Calculations on AgIn2NiSb2 (F222) with r2SCAN meta-GGA yield a mean density of states in a window of roughly ±0.4 eV centred on E_F of 0.454 states/eV per atom and an ω_max(Γ) of the simulation cell of 156.9 cm⁻¹.

Calculations on KYS2 (P-3m1) with rMS-RPBEl yield a computed E_g (direct) of 3.563 eV.

With B3LYP, we obtain for TaNO (I41md) (biaxially strained by +0.75% in the (001) plane) a computed E_g (direct) of 2.925 eV. When unstrained TaNO (C2/m) is measured, the smallest direct gap is 2.59 eV (powder, optical).

With r2SCAN+rVV10, we obtain for TiCoSi (P-62m) a volume per atom of 12.6 Å³/atom.